Compound, Symmetry, Case, Theory, Remark, Calculated band gap [eV], experiment
CaFe2O4-type MgAl2O4, -, -, DD-RSH-CAM, -, 9.07, -
HfOsSi, Ima2, -, r²SCAN, -, 0.00, -
Ag2 Be1 Ge1 S4, "I-4, #82", start: HSE06, GW (G0W0@HSE06), -, 3.07, -
Ag2GeSe2S, Cmc21, -, DD-r²SCANH with spin-orbit coupling, -, 1.14, -
As15 In16 Sb1, "I-43m, #217", -, HSE06, -, 0.39, -
K16TlBi7Cl40, Cm, -, HSEsol, -, 2.96, -
P5 Tm1, "P2_1/m, #11", -, HSE06, 4f levels left out, 0.66, -
Fe4 O9 Ti2, "Cc, #9", -, r²SCAN+U, -, 1.06, -
As1 O2 Tl1, "Cc, #9", -, HSE06, -, 3.33, -
Mg4Te3Se, I-42m, -, DD-r²SCANH with spin-orbit coupling, -, 3.66, -
MoF3, R-3c, -, HSE06, -, 4.00, -
M'-DyTaO4, -, -, HSE06, 4f levels left out, 5.69, -
Y4TiN5, I4, -, r²SCANh, -, 0.00, -
Nb4 Ni1 O32 Sr23, "P1, #1", -, HSE06, -, 1.23, -
Ca1 La1 Mg1 O6 Ta1, "Pc, #7", -, HSE06, -, 5.89, -
wurtz-stannite Ag2HgGeS4, -, -, HSE06, -, 1.35, -
chalcopyrite MgGeP2, -, -, HSE06+D3, -, 2.00, "MgGeP2 (sphalerite, F-43m): band gap 2.0 eV"
alpha-MnMoO4-type CrVO4, -, -, HSE06, -, 3.84, "CrVO4 (orthorhombic CrVO4-type (phase III), Cmcm): band gap 2.62 eV (powder, 300 K, optical absorption)"
K2Ba(UO2)2(As2O7)(SeO4)2, C2/c, no spin, r²SCAN+rVV10, -, 2.13, -
Na1 O3 Ta1, "C2/m, #12", -, HSE06, -, 5.28, Na1 O3 Ta1 (perovskite): band gap 4.0 eV (approximate value)
As1 Be2 N3, "Cmc2_1, #36", -, HSE06, -, 5.18, -
wurtzite-stannite Cu2HgSiS4, -, -, an optimally tuned hybrid with spin-orbit coupling, -, 1.86, -
B1 Hf2 N1, "Cmcm, #63", -, HSE06, -, 0.00, -
Ge1 S2 Sn1, "Pmc2_1, #26", -, r²SCAN, -, 1.20, -